GGA-PBE run on Li7TlSe2 (space group I4/mmm), wavelength: 633, thickness: 10 finished: least plasma energy over polarisations = 0.25 eV, width of the clear window above the lowest plasmon = 0.30 eV, reflectance at 633 nm = 33 %, plasmonic quality −ε1/ε2 at 633 nm = 0.00, lightness L* = 66, redness a* = -2
TASK run on Sr(SCN)2 (space group C2/c) finished: computed excess of the least direct gap over the band gap in TASK = 0.02 eV
a fit to the RPA's screening (on r2SCAN's bands) run on As2O3 (space group Pc) finished: inverse range of the screening = 1.28 Å⁻¹
r2SCAN+rVV10 run on CaCd2As2 (space group P-3m1) finished: mean mass of the heavier carrier = 0.38 mₑ
r²SCAN run on C14 YMg2 (space group P63/mmc) finished: volume = 26.1 Å³/atom; vs measured: volume = 25.65 Å³/atom (diffraction)
r²SCAN run on LiLuZnN2 (space group P3m1) finished: electronic permittivity by r2SCAN = 6.92
r²SCAN run on RbTi2N3 (space group P-3m1) finished: formation energy = -1.33 eV/atom
PBEsol, from the optical spectrum run on NaAlSi3 (space group I4mm), wavelength: 300, thickness: 10 finished: plasma energy of the free electrons = 6.78 eV
r²SCAN run on Sr5Ge3 (space group I4/mcm) finished: volume = 32.9 Å³/atom; vs measured: volume = 32.61 Å³/atom (298 K, diffraction)
time-dependent LDA run on Nb2CS MAX phase finished: main peak of electron energy loss by TDDFT = 23.6 eV
Boltzmann equation in PET-MAD (on a structure that the potential relaxed and DFT didn't) run on MgTi2O3 (space group R-3m), temperature: 300 finished: free path beyond which half of the heat is carried at 300 K by the Boltzmann equation in a learned potential = 20.9 nm
HSE06 run on Rb2NaRhF6 (space group Fm-3m) finished: computed least direct gap = 4.52 eV